Be4Se3S (space group P-43m) / LAK / theoretical band gap: 3.52 eV
Y2ZnS4 thiospinel / r2SCAN meta-GGA / theoretical band gap: 1.05 eV
Na2PdAs2 (space group #63) / HSE06@PBE (remark: doubtful: the step to a band edge, which was taken from another method's bands, may not hold here) / theoretical band gap: 1.04 eV
delta-titanium(II) hydride / r2SCAN meta-GGA / theoretical band gap: 0.00 eV; vs measured: band gap 0 eV (metallic, no gap)
quartz-type gallium(III) phosphate / r2SCAN meta-GGA / theoretical band gap: 5.36 eV; vs measured: band gap 7.1 eV
TaPtS3Se (space group Pm), sheet, 2 layers / PBE+D3(BJ) / theoretical band gap: 0.00 eV
CoAgAs4(11-20) slab (space group #166), 6.3 Å film / DFT (PBE) / theoretical band gap: 0.00 eV
NbVO5(010) slab (space group #8), 5.5 Å film / HSE06 hybrid DFT / theoretical band gap: 3.31 eV
yttrium monoaluminate (space group #167) / HSE06@PBE / theoretical band gap: 7.00 eV
face-centered cubic aluminium / TPSS / theoretical band gap: 0.00 eV; vs measured: band gap 0 eV (a metal, no gap)
SrPbTi2O6 (space group Fm-3m) / r2SCAN meta-GGA / theoretical band gap: 2.34 eV; vs measured: Pb0.5Sr0.5TiO3 (alloy): optical gap 3.55 eV (film)
Mg3SSeTe(100) slab (space group #44), 10.7 Å film / HSE06 hybrid DFT / theoretical band gap: 2.95 eV